Calculated properties

According to PBEsol, hexagonal scandium antimonide (P6$_{3}$/mmc, no. 194) has a formation energy of -0.7 eV per atom. In experiments on ScSb (Fm-3m), the formation enthalpy is -224 kJ/mol (298 K, direct synthesis calorimetry).

At the MACE-MPA-0+D3(BJ) (machine-learned potential) level, cubic RbPbI3 (Pm-3m) shows a formation energy of -1.2 eV per atom.

At the AM05 level, tetragonal VTaC$_{2}$ (vanadium tantalum carbide) (P4/mmm, no. 123) shows a formation energy of -0.5 eV per atom.

At the PET-OMat-S (machine-learned potential) level, tetragonal BaCrSb$_{2}$ (barium chromium antimonide) (I4/mmm, no. 139) (remark: not the ground state) shows a formation energy of -0.4 eV per atom.